DFT results

Formula & Space group & Case & experiment & Functional & Remark & Volume [Å³ per atom] \\
\hline
CsLi2Sb & R-3m & - & - & HSE06 & - & 32.3 \\
DyMn2Si2 & I4/mmm, #139 & - & - & TM & - & 15.2 \\
2H-YCuO2 & P63/mmc & at 2.5 GPa & - & SCAN+rVV10 & - & 14.9 \\
Rb2AuCl & Cmcm & +2.4% uniaxial strain along [010] & - & HSE06 & - & 38.5 \\
BaAuSiGe2 & I4mm & - & - & HSEsol+SOC & - & 21.0 \\
CaSnS2 & P4/nmm & started as P21/m & - & vdW-DF3-opt2 & - & 23.7 \\
Cs2PbCl2At2 & I4/mmm & +1% uniaxial strain along [110] & - & LDA & - & 41.2 \\
AlCu2Ti & Fm-3m, #225 & biaxially strained by -0.8% in the (001) plane & unstrained AlCu2Ti (Fm-3m): volume 13.66 Å³/atom (diffraction) & HISS & - & 13.3 \\
Al4AsNPSb & I-4, #82 & - & - & PBEsol & - & 19.4 \\
Sc4Se3Si & I4/mmm, #139 & - & - & LDA & - & 19.2 \\
Cs3AgAuI & I4/mmm & - & - & PBEsol & - & 40.8 \\
rock salt BrNa & Fm-3m, #225 & under 1.5 GPa & BrNa (Fm-3m) at ambient pressure: volume 26.64 Å³/atom (diffraction) & LDA & - & 23.1 \\
BiNbTiV & I4/mmm, #139 & - & - & PET-OMAD-S (machine-learned potential) & - & 17.8 \\
NaTlTeSe4 & Cm & - & - & LDA & - & 26.3 \\
S5SeW2Zr & Cm, #8 & under 4.5 GPa & - & SCAN+rVV10 & - & 18.6 \\
PtSe & P4_2/mmc, #131 & - & - & PET-OMAD-S (machine-learned potential) & - & 21.3 \\
Al2MgSe4 & Cccm, #66 & - & - & PBEsol & - & 22.8 \\
AcCsSeTe & R3m, #160 & - & - & r2SCAN+D3(BJ)-ATM & - & 42.1 \\
GaInTiZn & Pmmm, #47 & - & - & PET-MAD-S 1.6 (machine-learned potential) & - & 16.9 \\
MgS4W & P2/c, #13 & biaxially strained by -4.5% in the (100) plane & - & PET-MAD-S 1.6 (machine-learned potential) & - & 19.4 \\
SrCuAgGeS3Se & P1 & - & - & HSE06 & doubtful: this method may have relaxed the cell to another structure than the given one & 22.5 \\
ordered Ba0.5Sr0.5Pb2As2 & P2/m, #10 & - & - & vdW-DF3-opt1 & - & 30.6 \\
ordered In0.75Al0.25P0.5As0.5 & R3m, #160 & - & - & r2SCAN & - & 25.7 \\
GaO4P & I-4, #82 & - & GaO4P (P3121): volume 12.74 Å³/atom (293 K, diffraction) & PET-OMAD-S (machine-learned potential) & - & 15.1 \\